Task: estimate the CHGNet 0.3.0 (machine-learned potential) result for Hf2MoTiO8 [P-42m, No. 111] (remark: without LO-TO splitting).
Answer: top optical phonon 703 cm-1

Task: estimate the DFT-LDA result for B2NAs [P-6m2, No. 187] (remark: without LO-TO splitting).
Answer: top optical phonon 1228 cm-1

Q: What does PET-OMat-S (machine-learned potential) give for NbSn2Te6 [C2/m, No. 12] (remark: without LO-TO splitting)?
A: The top optical phonon is 177 cm-1.

Q: What does GGA-PBEsol give for a sheet of ZrSnS4 (remark: without LO-TO splitting)?
A: The top optical phonon is 350 cm-1.

Task: estimate the GGA-PBEsol result for HfSn3O8 [Pmmm, No. 47] (remark: without LO-TO splitting).
Answer: top optical phonon 761 cm-1

Q: What does SevenNet-0 (machine-learned potential) give for Ge3Si [R3m] (+2.4% biaxial strain in the (11-20) plane, other dimensions held) (remark: without LO-TO splitting)?
A: The top optical phonon is 311 cm-1.

Q: What does GGA-PBE give for wurtzite indium mononitride (-2.25% biaxial strain in the (11-20) plane, other dimensions held) (remark: without LO-TO splitting)?
A: The top optical phonon is 573 cm-1.
In the lab, InN (F-43m) shows a highest zone-centre phonon of 457 cm⁻¹ (film, Raman scattering).

Task: estimate the GGA-PBEsol result for zinc-blende carborundum (-1% uniaxial strain along [001]) (remark: without LO-TO splitting).
Answer: top optical phonon 808 cm-1
In the lab, unstrained SiC (3C (zinc blende), F-43m) shows a highest zone-centre phonon of 797.5 cm⁻¹ (292 K, FTIR reflectance).

Task: estimate the GGA-PBEsol result for CdHgS2 [P-4m2, No. 115] (+1% uniaxial strain along [110]) (remark: without LO-TO splitting).
Answer: top optical phonon 278 cm-1

Q: What does PET-OMat-S (machine-learned potential) give for SnWTe8 [P422] (remark: without LO-TO splitting)?
A: The top optical phonon is 159 cm-1.

Task: estimate the rVV10 result for InGaSSe [P-6m2, No. 187] (remark: without LO-TO splitting).
Answer: top optical phonon 300 cm-1

Task: estimate the PET-OMat-S (machine-learned potential) result for Ir2NbMoO8 [Pm, No. 6] (remark: without LO-TO splitting).
Answer: top optical phonon 736 cm-1